Computed values

When Na2Mg2Si2O7 (P-31m) is calculated with MACE-MPA-0 (machine-learned potential) (remark: without LO-TO splitting), the highest zone-center phonon frequency is 1055 cm⁻¹. We ran DFT (r2SCAN) on iridium tin telluride (IrSnTe4) (C2/m) (remark: without LO-TO splitting) and found that its highest zone-center phonon frequency is 171 cm⁻¹. We ran hybrid DFT (HSE06) on barium copper phosphide (BaCu2P4) (Fddd) (on the lattice of BaAu2P4) (remark: without LO-TO splitting) and found that its highest zone-center phonon frequency is 454 cm⁻¹. When RbLi2BiBr3Cl3 (P1) (+1% biaxial strain in the (100) plane) is calculated with DFT (PBEsol) (remark: without LO-TO splitting), the highest zone-center phonon frequency is 279 cm⁻¹. When strontium magnesium germanide (SrMgGe) (Pnma) is calculated with DFT (r2SCAN) (remark: without LO-TO splitting), the highest zone-center phonon frequency is 252 cm⁻¹. We ran DFT (r2SCAN) on delafossite CuInO2 (R-3m) (remark: without LO-TO splitting) and found that its highest zone-center phonon frequency is 669 cm⁻¹. Experimentally, it has a highest zone-centre phonon of 678 cm⁻¹ (3-layer polytype, powder, Raman). When Se1 Te4 Zn5 (Imm2) is calculated with DFT (PBEsol) (remark: without LO-TO splitting), the highest zone-center phonon frequency is 213 cm⁻¹. We ran PET-MAD-S 1.6 (machine-learned potential) on As1 In5 P3 Sb1 (Cm) (+2.25% biaxial strain in the (001) plane) (remark: without LO-TO splitting) and found that its highest zone-center phonon frequency is 312 cm⁻¹. We ran DFT (r2SCAN) on intermetallic CaAu2Sn2 (I4/mmm) (remark: without LO-TO splitting) and found that its highest zone-center phonon frequency is 190 cm⁻¹. We ran DFT (PBEsol) on cadmium zinc telluride (CdZn4Te5) (P3m1) (+1% biaxial strain in the (0001) plane) (remark: without LO-TO splitting) and found that its highest zone-center phonon frequency is 197 cm⁻¹. We ran DFT (r2SCAN) on YCuOSe (P4/nmm) (at 5 GPa) (remark: without LO-TO splitting) and found that its highest zone-center phonon frequency is 551 cm⁻¹. We ran hybrid DFT (HSE06) on rock-salt YN (Fm-3m) (+1.5% biaxial strain in the (001) plane, other dimensions held) (remark: without LO-TO splitting) and found that its highest zone-center phonon frequency is 220 cm⁻¹. We ran GFN1-xTB (tight binding) on Al5 As1 N1 P3 (Imm2) (remark: without LO-TO splitting) and found that its highest zone-center phonon frequency is 438 cm⁻¹. When Al2 As3 Ga2 Sb1 (C2) (-3% biaxial strain in the (001) plane) is calculated with PET-OMAD-S+D3(BJ) (machine-learned potential) (remark: without LO-TO splitting), the highest zone-center phonon frequency is 380 cm⁻¹. When Al1 Cu1 Ga2 Ir2 Ti3 (Amm2) is calculated with DFT (PBEsol) (remark: without LO-TO splitting), the highest zone-center phonon frequency is 350 cm⁻¹. We ran MACE-MPA-0 (machine-learned potential) on Cl6 Ge1 Li2 Pb1 (R3) (remark: without LO-TO splitting) and found that its highest zone-center phonon frequency is 272 cm⁻¹.